Simulation summary

| Crystal | Symmetry | Method | Result | lab value |
|---|---|---|---|---|
| Ca$_3$Au$_6$Ga$_5$ | Immm | PBEsol, quasi-harmonic to first order | mean linear thermal expansion at 300 K by PBEsol 18.7 10⁻⁶/K; mean Grüneisen parameter at 300 K by PBEsol 2.24; thermal pressure coefficient at 300 K by PBEsol 4.72 MPa/K | - |
| CaW$_2$O$_6$ | R32 | r2SCAN | root-mean-square Fermi velocity 8.09 10⁵ m/s | - |
| RbGdCl$_4$ | P2/c | r2SCAN+rVV10 | calculated least direct gap 3.89 eV | - |
| Sr2ZnN2 | I4/mmm | HSE06 | calculated band gap 1.69 eV | - |
| Nb$_3$Be$_2$ | P4/mbm | r2SCAN | net magnetic moment 0.00 μB/atom | - |
| CaP | P$\bar{6}$2m | r2SCAN | formation energy -1.28 eV/atom | - |
| MgGeO$_3$ | Pna2$_1$ | r2SCAN | formation energy -2.25 eV/atom | MgGeO3 (phase not stated): formation enthalpy = -1208.3 kJ/mol, or -2.5046 eV/atom (298 K) |
| Pa$_3$Ni$_6$Ga$_5$ | Immm | r2SCAN | net magnetic moment 0.00 μB/atom | - |
| Ni$_2$GaSi$_3$ | P$\bar{4}$m2 | r2SCAN | density 5.65 g/cm³; energy above competing phases -18 meV/atom; cohesive energy 4.74 eV/atom; states at Fermi level 0.17 per eV per atom | - |
| LuAu$_2$ | I4/mmm | r2SCAN with the coupling to phonons | Sommerfeld coefficient γ in r2SCAN 2.59 mJ/(mol K²) | - |
| Sc$_6$CrO$_{12}$ | R$\bar{3}$ | r2SCAN | density 4.11 g/cm³; energy above competing phases 62 meV/atom; cohesive energy 6.58 eV/atom | - |
| Ra2Ba3Ge3 | I4cm | r2SCAN | density 5.67 g/cm³; cohesive energy 3.16 eV/atom; states at Fermi level 0.28 per eV per atom | - |
| NaCa$_2$N | P$\bar{3}$m1 | r2SCAN | net magnetic moment 0.00 μB/atom | - |
| Sc$_2$ReC$_2$ | C2/m | r2SCAN+rVV10 | net magnetic moment 0.00 μB/atom | - |
| Pb(NO$_3$)F | Amm2 | HSE06 | calculated band gap 4.31 eV | - |
| defect chalcopyrite ZnGa$_2$Te$_4$ | - | r2SCAN+rVV10 | density 5.64 g/cm³; energy above competing phases -17 meV/atom; cohesive energy 2.98 eV/atom | density = 5.5 g/cm³ |
| Rb$_3$BiS$_4$ | R3c | r2SCAN | volume 33.5 Å³/atom | - |
| Ca3Al4Si4 | Immm | r2SCAN | formation energy -0.27 eV/atom | - |
| YbZrO3 | R3c | r2SCAN | electronic permittivity 8.71; lowest optical vibration at Γ 100 cm⁻¹; highest vibration at Γ, with the longitudinal shift 681 cm⁻¹ | - |
| tetragonal Zn$_3$P$_2$ | - | r2SCAN | volume 18.3 Å³/atom | volume = 18.59 Å³/atom (diffraction) |
| Cd$_5$Te$_4$Cl$_2$ | P4$_2$/nmc | G0W0 from r2SCAN (with r2SCAN's spin-orbit coupling added) | calculated least direct gap by G0W0 with spin-orbit coupling 1.85 eV; calculated excess of the least direct gap over the band gap by G0W0 with spin-orbit coupling 0.00 eV | - |
| K2NiF4-type Rb2MgF4 | I4/mmm | r2SCAN | net magnetic moment 0.00 μB/atom | - |
| CsNbS$_3$ | P6$_3$mc | r2SCAN+rVV10 | density 3.87 g/cm³; energy above competing phases 21 meV/atom; cohesive energy 4.67 eV/atom | - |
| Ba$_2$O(CN$_2$) | R$\bar{3}$m | the Bethe-Salpeter equation (on r2SCAN's bands) | binding energy of the lowest singlet exciton by the Bethe-Salpeter equation 0.594 eV; height of the first bright exciton above the lowest singlet 26 meV; total oscillator strength of the first bright exciton 0.66 per nm³ | - |
| SI$_2$ | P4$_2$nm | r2SCAN, of the electrons alone, at long wavelengths | refractive index 2.851; birefringence 0.288 | - |
| CdInGa$_3$ | I4mm | r2SCAN | formation energy 0.07 eV/atom | - |
| CaGaN | P4/nmm | HSE06 | volume 16.0 Å³/atom | volume = 16.05 Å³/atom (diffraction) |
| half-Heusler TiIrSn | - | r2SCAN | bulk modulus 158 GPa | - |
| NaBe2(BO3)F2 | R-3c | r2SCAN+rVV10 | formation energy -3.00 eV/atom | - |
| NbVS$_4$Br$_4$ | C2 | r2SCAN+rVV10 | static dielectric constant 7.1 | - |
| Li3Pd4Pb | P4/mmm | r2SCAN | volume 14.7 Å³/atom | - |
| Li$_2$BeO$_2$ | P$\bar{3}$m1 | r2SCAN | volume 7.0 Å³/atom | - |